Calculated properties

Within r²SCAN+rVV10, PtGeSe (space group Pca21, No. 29) is found to have a ρ of 10.45 g/cm³ and a cohesive energy Ec of 4.92 eV/atom. In experiments on PtGeSe (Pca21), the density is 10.57 g/cm³ (X-ray density).
Within r²SCAN, Na2BaPt (space group Cmcm) is found to have a net spin moment of 0.00 μB/atom.
Sn2Cs2O3 (space group R-3m, No. 166) was studied in r²SCAN+rVV10, where its conduction-band effective mass equals 0.43 m₀.
ZnLa2Sb4 (space group P-4m2, No. 115) was studied in PBE, where its calculated Eg equals 0.00 eV.
InBa2SbSe5 (space group Cmc21, No. 36) was studied in r²SCAN, where its ion-clamped dielectric constant (r²SCAN) equals 7.65.
Li2Sb (space group Pmmn) was studied in r²SCAN, where its cell volume per atom equals 19.6 Å^3/atom. In experiments on Li2Sb (P-62c), the volume is 19.83 Å³/atom (diffraction).
Within r²SCAN+rVV10, MgCaC3P (space group R-3m, No. 166) is found to have a spectral width of the hyperbolic region of 0.42 eV, a chroma C* of 10, a color coordinate L* of 44, a red–green coordinate a* of 9, a b* of -4 and a minimum plasma frequency over polarization directions of 1.12 eV.
ZrNbC2 (space group R-3m) was studied in r²SCAN, where its net spin moment equals 0.00 μB/atom.
Within r²SCAN+rVV10, LiBO2 (space group I-42m, No. 121) is found to have a static relative permittivity of 3.8.
RuCoBaAs2 (space group I-4m2, No. 119) was studied in r²SCAN, where its cell volume per atom equals 20.5 Å^3/atom.
Within r²SCAN+rVV10, RbHI2 (space group C2/m, No. 12) is found to have a calculated Eg^dir of 4.18 eV.
InSBr (space group Pmmn, No. 59) was studied in r²SCAN+rVV10, where its conduction-band effective mass equals 0.54 m₀.
ilmenite-type NiMnO3 (space group R-3) was studied in r²SCAN+U, where its ρ equals 5.67 g/cm³ and its energy relative to the most stable decomposition products equals -43 meV per atom.
cubic SrCl2 was studied in GLLB-SC, where its calculated bandgap Eg from the GLLB-SC potential equals 9.35 eV. Experimentally, SrCl2 (Fm-3m) has a band gap of 7.5 eV.
zinc-blende CdTe (space group F-43m) (temperature: 300, bands: hse06, carriers: electrons, doping: 19) was studied in r²SCAN's bands fitted to HSE06's (with spin-orbit coupling), where its HSE06+SOC band gap of the bands used equals 1.19 eV.
Mg4NF5 (space group Cmmm, No. 65) was studied in r²SCAN+rVV10, where its ΔHf equals -3.10 eV/atom.